Crystal, Space group, System, Theory, Remark, Result, observed
Cu2AgCo, "P3m1, #156", "Fe substitutional on Co, doped with 25% iron", r2SCAN, -, lattice constant a 2.640 Å; lattice constant c 8.659 Å; mean distance from the doped site to its 12 nearest neighbours 2.655 Å; change in volume per atom 0.560 %, -
Pb4SSe2Te, "Pmmm, #47", "P substitutional on S, site fraction 1/4", r2SCAN, -, lattice constant a 4.367 Å; lattice constant b 6.231 Å; lattice constant c 8.797 Å; mean distance from the doped site to its 6 nearest neighbours 2.945 Å; change in volume per atom -0.684 %, -
HfSnS4, Imma, "P substituting for S (next to 1 Hf and 2 Sn), 1 in 16", PBE, -, lattice constant a 7.278 Å; lattice constant b 7.467 Å; lattice constant c 10.82 Å; mean distance from the doped site to its 3 nearest neighbours 2.650 Å; change in volume per atom 1.776 %, -
GeSi3, C2/m, "P substituting for Ge, 25% P", LDA, -, lattice constant a 12.66 Å; lattice constant b 3.846 Å; lattice constant c 6.650 Å; mean distance from the doped site to its 4 nearest neighbours 2.349 Å; change in volume per atom -1.993 %, -
Mo4TaSc, "F-43m, #216", "Hf substitutional on Sc, site fraction 1/4", PBE, -, lattice constant a 7.501 Å; mean distance from the doped site to its 16 nearest neighbours 3.145 Å; change in volume per atom -0.011 %, -
CrTiB, "P-62m, #189", "Cl substitutional on B (next to 6 Cr and 3 Ti), doped with 11.1% chlorine", PBE, -, lattice constant a 6.125 Å; lattice constant c 3.120 Å; mean distance from the doped site to its 9 nearest neighbours 2.351 Å; change in volume per atom 1.967 %, -
Sn4S5Se3, "Pm, #6", -, PBE+D3(BJ), -, lattice constant a 6.457 Å; lattice constant b 3.738 Å; lattice constant c 11.80 Å; β of the conventional cell 90.33 °, -
AlAgLi2, "F-43m, #216", -, PBEsol, -, lattice constant a 6.225 Å, a = 6.35 Å (diffraction)
TlIn, R-3m, "Cd substituting for Tl, 1 in 16", PBE, -, lattice constant a 3.452 Å; lattice constant c 17.02 Å; mean distance from the doped site to its 12 nearest neighbours 3.419 Å; change in volume per atom -0.941 %, -
pyrite-type osmium(IV) sulfide, -, "Ta substitutional on Os, doped with 12.5% tantalum", PBE, -, lattice constant a 5.715 Å; mean distance from the doped site to its 6 nearest neighbours 2.452 Å; change in volume per atom 2.926 %, -
GeSi5N8, "R-3m, #166", "S substitutional on N (next to 4 Si), site fraction 1/16", r2SCAN, -, lattice constant a 5.604 Å; lattice constant c 13.87 Å; mean distance from the doped site to its 4 nearest neighbours 2.173 Å; change in volume per atom 5.289 %, -
GaIn3O6, "R3, #146", "Zn substitutional on Ga, site fraction 1/4", PBE, -, lattice constant a 5.466 Å; lattice constant c 14.48 Å; mean distance from the doped site to its 6 nearest neighbours 2.132 Å; change in volume per atom 0.662 %, -
platinum digermanide, "Pnnm, #58", -, r2SCAN, -, lattice constant a 5.761 Å; lattice constant b 6.215 Å; lattice constant c 2.971 Å, "a = 5.779, b = 6.197, c = 2.914 Å (diffraction, on the paper's own axes)"
HgCdTe2, "P-4m2, #115", "Al substitutional on Hg, doped with 25% aluminum", PBE, -, lattice constant a 4.710 Å; lattice constant c 6.576 Å; mean distance from the doped site to its 4 nearest neighbours 2.733 Å; change in volume per atom -0.323 %, -
Al9WTi2, "P4/mmm, #123", "Zr substitutional on Ti, site fraction 1/4", PBEsol, -, lattice constant a 3.997 Å; lattice constant c 11.70 Å; mean distance from the doped site to its 12 nearest neighbours 2.850 Å; change in volume per atom 1.643 %, -
AuMg3, "P63/mmc, #194", "Cu substitutional on Au, site fraction 1/8", PBE, -, lattice constant a 4.696 Å; lattice constant c 8.518 Å; mean distance from the doped site to its 11 nearest neighbours 2.910 Å; change in volume per atom -0.545 %, -
Sn3TiS4Se4, "P3m1, #156", -, PBE+D3(BJ), -, lattice constant a 3.679 Å; lattice constant c 23.62 Å, -
aluminium diboride, "P6/mmm, #191", -, PBEsol, -, lattice constant a 3.001 Å; lattice constant c 3.259 Å; density 3.174 g/cm³; mean distance to the nearest neighbour 1.948 Å; shortest distance between two atoms 1.733 Å, "a = 3.009, c = 3.262 Å (AlB2 type), density = 3.17 g/cm³ (hexagonal, X-ray density)"
WHfN2, "P-6m2, #187", -, PBE, -, lattice constant a 2.946 Å; lattice constant c 5.914 Å, -
AlGa5N6, "P3m1, #156", "O substitutional on N (site 5 of 6), site fraction 1/24", PBEsol, -, lattice constant a 3.175 Å; lattice constant c 15.54 Å; mean distance from the doped site to its 4 nearest neighbours 2.003 Å; change in volume per atom 0.907 %, -
AlBN2, "Pmc21, #26", -, r2SCAN, -, lattice constant a 2.824 Å; lattice constant b 5.003 Å; lattice constant c 4.555 Å, -
MnRb2S2, "Ibam, #72", -, r2SCAN, not the ground state, lattice constant a 7.083 Å; lattice constant b 13.24 Å; lattice constant c 6.393 Å, "a = 7.119, b = 13.14, c = 6.295 Å (diffraction, on the paper's own axes)"
Co2VTiSi2, "Pmn21, #31", -, PBE, -, lattice constant a 3.622 Å; lattice constant b 6.034 Å; lattice constant c 6.876 Å; density 6.030 g/cm³; mean distance to the nearest neighbour 2.359 Å; shortest distance between two atoms 2.257 Å, -
Ge3Si3N8, Imm2, -, r2SCAN, -, lattice constant a 5.627 Å; lattice constant b 5.651 Å; lattice constant c 7.976 Å, -
Co2Nb, "R-3m, #166", "Ni substitutional on Co (site 2 of 2), doped with 6.25% nickel and biaxially strained by +0.5% in the (111) plane", PBEsol, -, lattice constant a 4.716 Å; lattice constant c 11.47 Å; mean distance from the doped site to its 6 nearest neighbours 2.364 Å; change in volume per atom 0.118 %, -
alpha-cristobalite-like carbon dioxide, -, -, PBE, -, lattice constant a 4.075 Å; lattice constant c 5.659 Å; density 3.110 g/cm³; mean distance to the nearest neighbour 1.380 Å; shortest distance between two atoms 1.380 Å, "CO2 (dry ice, Pa-3): density = 1560 kg/m³"
zinc-blende aluminium nitride, -, -, r2SCAN, -, lattice constant a 4.370 Å; density 3.263 g/cm³; mean distance to the nearest neighbour 1.892 Å; shortest distance between two atoms 1.892 Å, "a = 4.38 Å (zincblende); AlN (wurtzite, P63mc): density = 3230 kg/m³ (300 K)"
SiGe5N8, "Pm, #6", "O substitutional on N (site 1 of 8), site fraction 1/16", r2SCAN, -, lattice constant a 7.971 Å; lattice constant b 3.059 Å; lattice constant c 7.972 Å; mean distance from the doped site to its 3 nearest neighbours 1.924 Å; change in volume per atom 1.764 %, -
HgBa2CoO4, P4/mmm, -, PBEsol, -, lattice constant a 3.759 Å; lattice constant c 9.914 Å; density 7.089 g/cm³; mean distance to the nearest neighbour 2.149 Å; mean distance from Co to its 4 nearest neighbours 1.880 Å, -
CuMgP, "Pnma, #62", -, PBEsol, -, lattice constant a 6.471 Å; lattice constant b 3.821 Å; lattice constant c 7.056 Å, "a = 6.538, b = 3.839, c = 7.175 Å (powder XRD, on the paper's own axes)"
ScLa3O6, "Amm2, #38", "F substitutional on O (next to 5 La, 2 O and 1 Sc), doped with 16.7% fluorine", r2SCAN, -, lattice constant a 3.837 Å; lattice constant b 9.701 Å; lattice constant c 8.673 Å; mean distance from the doped site to its 8 nearest neighbours 2.730 Å; change in volume per atom 2.858 %, -
InAl3Sb4, "P-43m, #215", "Ge substitutional on Sb, doped with 12.5% germanium", r2SCAN, -, lattice constant a 6.216 Å; mean distance from the doped site to its 4 nearest neighbours 2.534 Å; change in volume per atom -2.661 %, -